At the MS-B86bl level, cubic intermetallic LiLuNiPb (F-43m) shows a V/N of 17.3 Å³ per atom. According to PBEsol, tetragonal strontium rhodium silver fluoride (SrRhAg2F8) (I-4m2) (P = 2 GPa) has a V/N of 13.2 Å³ per atom. At the HSE06 level, Cd2Zn3Se3Te2 (R3m) (at 1.5 GPa) shows a V/N of 27.0 Å³ per atom. At the MEAM (force field) level, tetragonal intermetallic Fe5CoNi2 (I4/mmm) ((001) biaxial strain, ε = -1%) shows a V/N of 11.5 Å³ per atom. At the rVV10 level, monoclinic octachloronaphthalene (C10Cl8) (P21/c) shows a V/N of 17.8 Å³ per atom. When C10Cl8 (P21/c) is measured, the volume is 17.53 Å³/atom (100 K, diffraction). At the PET-OMat-S (machine-learned potential) level, hexagonal intermetallic CaInSn (P63/mmc) shows a V/N of 27.8 Å³ per atom. At the LDA level, tetragonal intermetallic Fe4CoAl5 (P4/mmm) shows a V/N of 11.1 Å³ per atom. At the HSE06+D3 level, monoclinic tetrachloromethane (CCl4) (C2/c) (P = 8 GPa) shows a V/N of 18.0 Å³ per atom. At the vdW-DF-cx level, beta-yttrium pyrosilicate (C2/m) (P = 3 GPa) shows a V/N of 12.7 Å³ per atom. Experiment gives Y2Si2O7 (C2/m) at ambient pressure a volume of 12.91 Å³/atom (100 K, diffraction). According to vdW-DF3-opt2, Ta5W2 (C2/m) has a V/N of 17.2 Å³ per atom. According to PET-OMat-S (machine-learned potential), trigonal Cu4Ag5Ge2Sb (P3m1) has a V/N of 16.9 Å³ per atom. According to r2SCAN, orthorhombic tungsten ruthenium iridium oxide (WRuIr2O8) (Cmm2) has a V/N of 10.9 Å³ per atom. According to r2SCAN, rhombohedral ordered Mg0.25Hg0.75S (R3m) (-1% strain applied along the [1-100] axis) has a V/N of 25.2 Å³ per atom. At the r2SCAN level, orthorhombic intermetallic FeCo5Ga6 (Immm) shows a V/N of 11.5 Å³ per atom. According to PBEsol, SrMoS3 (Pm-3m) has a V/N of 20.9 Å³ per atom. According to PET-OMat-S (machine-learned potential), hexagonal hafnium germanide (Hf5Ge3) (P63/mcm) (P = 4 GPa) has a V/N of 18.6 Å³ per atom.